{"formula": "ZnRh2Nb", "sg": "I4/mmm", "xc": "r2SCAN", "net magnetic moment [μB per atom]": 0.0}
{"formula": "Au3CuS2", "sg": "R-3m", "xc": "r2SCAN", "density [g/cm³]": 8.54, "energy above competing phases [meV/atom]": 36, "cohesive energy [eV/atom]": 3.46}
{"formula": "CrF4 (chromium(IV) fluoride)", "sg": "P4_12_12", "xc": "r2SCAN", "net magnetic moment [μB per atom]": 0.4}
{"formula": "UFe4K2O10", "sg": "R3", "xc": "r2SCAN+U", "net magnetic moment [μB per atom]": 0.0}
{"formula": "alpha-lithium nitridoborate", "measured": "Li3BN2 (α, tetragonal, P42212): density 1.75 g/cm³ (experimental density)", "xc": "r2SCAN", "density [g/cm³]": 1.78, "energy above competing phases [meV/atom]": -200, "cohesive energy [eV/atom]": 4.37}
{"formula": "YTlCl2F2", "sg": "P4/mmm", "xc": "r2SCAN", "density [g/cm³]": 4.16, "cohesive energy [eV/atom]": 4.69}
{"formula": "Lu4Ba3O9", "sg": "R32", "measured": "Lu4Ba3O9 (R3): volume 16.24 Å³/atom (diffraction)", "xc": "PBE", "volume [Å³ per atom]": 17}
{"formula": "Ta6Ni2C3S6", "sg": "C2/m", "xc": "r2SCAN+rVV10", "density [g/cm³]": 9.64, "cohesive energy [eV/atom]": 6.91, "states at Fermi level [per eV per atom]": 0.24}
{"formula": "ScAlO3 (scandium orthoaluminate)", "sg": "R-3", "xc": "HSE06", "theoretical band gap [eV]": 6.4}
{"formula": "FeF4", "sg": "P21/c", "xc": "r2SCANh", "largest atomic moment [μB]": 3.10, "magnetisation [T]": 0.00, "lead of parallel spins over the best other order [meV per magnetic atom]": -21}
{"formula": "SnTi2B", "sg": "P-6m2", "xc": "r2SCAN", "formation energy [eV per atom]": -0.3}
{"formula": "Na3BN2", "sg": "C2/m", "measured": "Na3BN2 (monoclinic, P21/c): density 2.15 g/cm³ (X-ray density from lattice parameters)", "xc": "r2SCAN", "density [g/cm³]": 2.18, "energy above competing phases [meV/atom]": 35, "cohesive energy [eV/atom]": 3.78}
{"formula": "BaCaSi", "sg": "Pnma", "xc": "LAK", "formation energy [eV per atom]": -0.5}
{"formula": "ordered PIBr", "sg": "P-1", "xc": "rev-vdW-DF2", "formation energy [eV per atom]": -0.2}
{"formula": "Pd2Co2Re", "sg": "P6_3/mmc", "case": "u: 7.3, double counting: fixed, kelvin: 600", "xc": "PBEsol+DMFT at 600 K with U = 7.3 eV and a fixed double counting, paramagnetic", "paramagnet's gap by DMFT [eV]": 0.0, "mass enhancement by DMFT": 1.9, "electronic heat capacity coefficient γ by DMFT, per formula unit [mJ/(mol K²)]": 25.1, "paramagnet's largest lasting local moment along one axis by DMFT [μB]": 0.7, "largest instantaneous local moment along one axis by DMFT [μB]": 1.63}
{"formula": "GaCuRuCa", "sg": "R3m", "xc": "r2SCAN", "density [g/cm³]": 5.81, "cohesive energy [eV/atom]": 3.94, "states at Fermi level [per eV per atom]": 0.501}
{"formula": "FeVTe3", "sg": "P21/m", "xc": "r2SCAN+rVV10", "density [g/cm³]": 6.25, "energy above competing phases [meV/atom]": 68, "cohesive energy [eV/atom]": 3.77, "states at Fermi level [per eV per atom]": 0.20}
{"formula": "Cs2AgHgF6", "sg": "I4/mmm", "xc": "r2SCAN", "formation energy [eV per atom]": -2.1}
{"formula": "BeIr2LaSi", "sg": "P4/nmm", "xc": "PBE", "shear modulus [GPa]": 46.3, "Young's modulus [GPa]": 126}
{"formula": "Fe2ZrSi2", "sg": "I4/mmm", "xc": "r2SCAN", "volume [Å³ per atom]": 14}
{"formula": "PbPd6Te2", "sg": "I4mm", "xc": "r2SCAN", "shear modulus [GPa]": 30, "Young's modulus [GPa]": 82}
{"formula": "RbP3O8", "sg": "C2", "xc": "r2SCAN", "net magnetic moment [μB per atom]": 0.0}
{"formula": "Eu2O5", "sg": "P-3m1", "xc": "PBE", "largest atomic moment [μB]": 6.19, "magnetisation [T]": 1.38, "size of the spin polarisation at Fermi level [%]": 100, "lead of parallel spins over the best other order [meV per magnetic atom]": 4}
{"formula": "AlLiSiI8", "sg": "P2_13", "xc": "r2SCAN", "formation energy [eV per atom]": -0.7}
{"formula": "Ca3Rh8B6", "sg": "Fmmm", "xc": "r2SCAN", "net magnetic moment [μB per atom]": 0.0}
{"formula": "Mn2CuF6", "sg": "P2_1/c", "xc": "r2SCAN", "density [g/cm³]": 4.30, "cohesive energy [eV/atom]": 4.28}
{"formula": "ZrCuRb3S4", "sg": "C2", "xc": "r2SCAN", "net magnetic moment [μB per atom]": 0.0}
{"formula": "ReNiF6", "sg": "R-3", "xc": "PBE+U", "volume [Å³ per atom]": 14}
{"formula": "PbPdO2 (lead palladium oxide)", "sg": "Imma", "xc": "HSE06", "theoretical least direct gap [eV]": 1.70, "density [g/cm³]": 9.43}
{"formula": "AlBe2RbF8", "sg": "P-3", "xc": "r2SCAN0", "net magnetic moment [μB per atom]": 0.0}
{"formula": "RuNaTeO6", "sg": "R3", "xc": "r2SCAN", "density [g/cm³]": 5.52, "cohesive energy [eV/atom]": 4.08}
{"formula": "Cu2YC2", "sg": "I4/mmm", "xc": "r2SCAN", "bulk modulus [GPa]": 98}